W₅TaN₆ (P3m1, No. 156), keeping the TaNb₅N₆ lattice by DFT (PBE) → N(E) within ~0.4 eV of E_F 0.752 states/eV per atom
ordered W₀.₃₇₅Mo₀.₆₂₅N (P-3m1, No. 164), under 12 GPa pressure by PW91 → N(E) within ~0.4 eV of E_F 0.375 states/eV per atom
L10 PdFe, ferromagnetic (001) sheets with alternating magnetization by DFT (PBEsol) → N(E) within ~0.4 eV of E_F 1.026 states/eV per atom, max. atomic spin moment m_s 2.905 Bohr magnetons, relative energy vs. the run started from ferromagnetic order 66.88 meV per Fe atom [experimental value: PdFe (P4/mmm): ordered moment = 3.01 μB (for Fe, extrapolated from room temperature to 0 K, by neutron diffraction)]
TaNbN2 (P-6m2), P-6m2 order with 25% unlike pairs by DFT (PBE) → N(E) within ~0.4 eV of E_F 0.091 states/eV per atom